Calculated properties

DFT-LDA run on Co₂Ga₂Se₅ [P3̄m1], on the lattice of Mn2Ga2Se5 (remark: doubtful) finished: spin polarisation near the Fermi level = -21.19 %
DFT (r2SCAN) run on BaAl2ZrO6 [P21/c], at 2.5 GPa finished: hole mass (harmonic mean over directions) = 1.500 m_e
DFT (r2SCAN) run on In₅Ga₂As₂Sb₅ [R3m], at 2 GPa finished: volume = 30.3 Å³/atom
PET-OMat-S (machine-learned potential) run on Nb₃W [Immm] finished: volume = 17.7 Å³/atom
DFT (PBEsol) run on Y₃Ni₄As₄ [Immm] (remark: without LO-TO splitting) finished: highest zone-center phonon frequency = 346 cm-1
DFT (r2SCAN) run on CaMg₆Lu [P6̄m2] finished: elastic constant C33 = 83.87 GPa, elastic constant C44 = 23.39 GPa, Poisson's ratio (Hill average) = 0.311, longitudinal speed of sound in a polycrystal = 4.479 km/s, transverse speed of sound in a polycrystal = 2.347 km/s, elastic Debye temperature = 266.1 K
vdW-DF-C09 run on Hf₅In [Cmmm] finished: density of states within about 0.2 eV of the Fermi level = 1.075 states/eV per atom
r²SCAN+D3(BJ) run on CaS₂ [Pa3̄] finished: hole mass (harmonic mean over directions) = 1.074 m_e, shear modulus (Hill average) = 17.81 GPa, Young's modulus (Hill average) = 47.89 GPa, energy relative to the Pna21 structure = 0.020 meV/atom, Poisson's ratio (Hill average) = 0.345
MACE-MPA-0 (machine-learned potential) run on In₂Li₂SrP₂ [R3̄m] (remark: without LO-TO splitting) finished: highest zone-center phonon frequency = 398 cm-1
SCAN0 run on In5GaP3Sb3 [Pmm2] finished: calculated smallest direct gap = 1.026 eV, median energy of the optical transitions = 4.824 eV
DFT (r2SCAN) run on Cs₆TeSO₈F₂ [F4̄3m], -1.5% biaxial strain in the (111) plane finished: calculated band gap = 2.95 eV
r²SCAN+D3(BJ) run on NbPt₂Se₃Te₃ [P3m1] finished: volume = 24.0 Å³/atom
DFT (PBEsol) run on zircon-type GdVO₄, +1.5% uniaxial strain along [110], other dimensions held finished: largest spin moment on one atom = 6.786 μB, energy relative to the unstrained cell = 1.173 meV/atom, uniaxial stress, positive in tension = 2.256 GPa
hybrid DFT (HSE06) run on SrSiS₃ [Pm3̄m] finished: formation energy = -0.89 eV/atom
SevenNet-0 (machine-learned potential) run on Zn₃GeO₄ [P1] (remark: without LO-TO splitting) finished: highest zone-center phonon frequency = 683 cm-1
B3PW91 run on GeAsS₃ [C2/m], on the lattice of SiAsS3 finished: calculated band gap = 2.47 eV
DFT (PBEsol) run on Ir2Rh3Ag [P3m1], +1.5% uniaxial strain along [0001], other dimensions held finished: density of states within about 0.2 eV of the Fermi level = 1.256 states/eV per atom, energy relative to the unstrained cell = 3.903 meV/atom, uniaxial stress, positive in tension = 5.875 GPa
DFT-LDA run on TiAgPtAl [I4̄m2] finished: density of states within about 0.2 eV of the Fermi level = 0.459 states/eV per atom, mean Fermi velocity = 2.826 10⁵ m/s
DFT (PBEsol) run on TiPt₂Al [P4/mmm], on the lattice of TiCu2Al (remark: doubtful: differences from other cells or methods may come from unequal k-meshes, smearings or other settings) finished: elastic constant C11 = 242.5 GPa, elastic constant C12 = 346.5 GPa, elastic constant C13 = 295.1 GPa, elastic constant C33 = 433.7 GPa, elastic constant C44 = 170.9 GPa
PBEsol+DMFT run on Hf2ZrNi4Sb4 [I-42m] finished: largest lasting moment of a d shell in the paramagnet = 0.041 μB, largest instantaneous moment of a d shell = 0.979 μB
vdW-DF3-opt2 run on hexagonal perovskite BaNiO₃ finished: volume = 13.2 Å³/atom; vs experimental value: volume 13.20 Å³/atom (diffraction)
BEEF-vdW run on TaCo3 [R-3m] finished: formation energy = -0.20 eV/atom
SevenNet-0 (machine-learned potential) run on AgZnAsO₄ [I4̄] finished: lowest optical phonon at the zone centre (negative if imaginary) = 50.89 cm⁻¹
r²SCAN+D3(BJ) run on C₆H₁₆O₁₄ [P1̄], at 1 GPa finished: volume = 7.0 Å³/atom; vs experimental value: C6H16O14 (P-1) at ambient pressure: volume 7.50 Å³/atom (295 K, diffraction)
DFT (r2SCAN) run on Ti₂N₂S [Cmc2₁], -2% uniaxial strain along [001] finished: lattice constant a = 11.44 Å, lattice constant b = 5.975 Å, lattice constant c = 5.225 Å, density = 2.898 g/cm³, mean distance to the nearest neighbour = 1.973 Å, shortest distance from Ti to its first shell of neighbours = 1.894 Å
GAM run on Fe2PdPtTe8 [C2/m] finished: density of states within about 0.4 eV of the Fermi level = 0.729 states/eV per atom, spin polarisation near the Fermi level = -40.97 %, largest spin moment on one atom = 1.507 μB
DFT (r2SCAN) run on Cr3Au [Pm-3n], on the lattice of V3Au finished: mean distance to the nearest neighbour = 2.491 Å, mean distance from the Cr site to its 14 nearest neighbours = 2.812 Å
DFT (PBEsol) run on ordered NiSn₀.₂₅Si₀.₇₅ [Cmm2] finished: lowest optical phonon at the zone centre (negative if imaginary) = 37.06 cm⁻¹
DFT-LDA run on ScSeCl [Pmmn] (remark: doubtful) finished: mean electron effective mass = 0.78 m_e
DFT (PBEsol) run on Ru₆Cd₅P [Immm] finished: density of states within about 0.4 eV of the Fermi level = 1.067 states/eV per atom, spin polarisation near the Fermi level = -0.48 %, shear modulus (Hill average) = 56.37 GPa, Young's modulus (Hill average) = 149.9 GPa, largest spin moment on one atom = 0.236 μB, Poisson's ratio (Hill average) = 0.330
MS-B86bl run on Sb₂O₃ [P6₃mc], at 8 GPa finished: hole mass (harmonic mean over directions) = 0.772 m_e
HISS run on KLiMnO₂ [C2/m], spins ferromagnetic finished: net magnetic moment = 1.00 μB/atom